Simulation summary

Ga3AlP3As [Cm], +3% biaxial strain parallel to (001), zero out-of-plane strain
functional: PBE+D3
electron effective mass: 0.08 m_e

ordered InCl0.5I0.5 [Amm2]
functional: DFT (LDA)
theoretical Eg: 0.93 eV

LuScO3 [Pnma]
functional: HSE03
theoretical direct band gap: 6.145 eV

In2Au2O3S3 [C2], +2% biaxial strain in the (100) plane
functional: HSE06@PBE
theoretical Eg: 0.83 eV

cubic RbGeBr3
functional: DFT-PBEsol
remark: doubtful: the gap is so narrow that the bands may be inverted
directional harmonic mean hole mass ⟨1/mh*⟩⁻¹: 0.022 m_e

RuCuAl [Fmmm], +2.4% [001] uniaxial strain
functional: DFT-PBEsol
atomic volume: 13.4 Å3/atom

ordered MoS1.75Se0.25 [Cm], +1.5% [010] uniaxial strain
functional: r2SCAN+D3(BJ)
lattice parameter along the a axis: 25.40 angstrom
unit-cell parameter b: 3.233 angstrom
c-axis lattice parameter: 5.493 angstrom
mass per unit volume: 5.182 g/cc
nearest-neighbor distance averaged over all atoms: 2.406 angstrom
minimum distance from S to its nearest neighbors: 2.387 angstrom

C [R-3m], (0001) biaxial strain, ε = -1%
functional: rev-vdW-DF2
lowest zone-center optical phonon frequency (negative if imaginary): 11.79 cm-1

YZrPt4 [F-43m]
functional: DFT-PBEsol
mass per unit volume: 15.05 g/cc
nearest-neighbor distance averaged over all atoms: 2.807 angstrom
lattice parameter along the a axis: 7.511 angstrom
Y-site bond length averaged over the 16 nearest neighbours: 3.149 angstrom

La2TiVO6 [P4/mmm]
functional: DFT-PBE
mass per unit volume: 6.445 g/cc
nearest-neighbor distance averaged over all atoms: 2.121 angstrom
lattice parameter along the a axis: 3.937 angstrom
c-axis lattice parameter: 7.857 angstrom
V-site bond length averaged over the 6 nearest neighbours: 1.968 angstrom

VSnS4 [C2/m], +0.8% [001] uniaxial strain
functional: PBE+D3(BJ)
N(E) within ~0.2 eV of EF: 0.443 states/eV per atom
spin polarization near the Fermi level: 54.80 %
largest atomic spin magnetic moment: 0.752 μB
E(ε) − E(0): 0.408 meV atom⁻¹
uniaxial stress (tension positive): 0.945 GPa

MnRu6Al [P4/mmm]
functional: PET-OMat-S (machine-learned potential)
second-order elastic constant C44: 107.3 GPa
νH: 0.323
polycrystalline longitudinal elastic wave velocity vl: 5.808 km s⁻¹
transverse elastic wave velocity in the polycrystal: 2.970 km s⁻¹
ΘD (elastic): 414.9 K

CoPdPAs [Pmm2]
functional: TPSS
N(E) within ~0.2 eV of EF: 0.524 states/eV per atom

ScTaO4 [Cmmm]
functional: DFT-PBE
ΔEf: -3.13 eV atom⁻¹

Na2Cu2MoO6 [C2]
functional: hybrid DFT (HSE06)
theoretical direct band gap: 3.105 eV
largest atomic spin magnetic moment: 0.714 μB

HfSnS4 [P-3m1]
functional: PBE0
theoretical direct band gap: 3.271 eV

NiPdGe2 [Pmn2_1], (001) biaxial strain, ε = -4.5%
functional: DFT (LDA)
atomic volume: 13.8 Å3/atom

In2SbF, sheet
functional: vdW-DF-C09
remark: doubtful
directional harmonic mean hole mass ⟨1/mh*⟩⁻¹: 0.087 m_e

L12 Ni3Al, external pressure of 12 GPa
functional: DFT (r2SCAN)
net spin moment: 0.21 Bohr magnetons per atom
measured: Ni3Al (Pm-3m) at ambient pressure: net moment = 0.0563 μB/atom (at a low temperature)

BiTaS4 [P-6m2]
functional: PBE+D3(BJ)
atomic volume: 21.3 Å3/atom

GaInO3 [Cm]
functional: DFT-PBEsol
remark: doubtful: the result may have an error that comes from the set-up or the analysis
mean first-shell distance ⟨R⟩ for the In site: 2.137 angstrom

Li6NBr3 [I4/m], I4/m symmetry prior to optimization
functional: DFT (LDA)
theoretical Eg: 2.40 eV

edgarbaileyite (Hg6Si2O7), (010) biaxial strain, ε = -2%
functional: DFT-PBEsol
remark: doubtful
E(ε) − E(0): 7.318 meV atom⁻¹

SiGe [R-3m]
functional: DFT (LDA)
remark: doubtful: it includes the strain energy of another functional's geometry
ΔEf: 0.39 eV atom⁻¹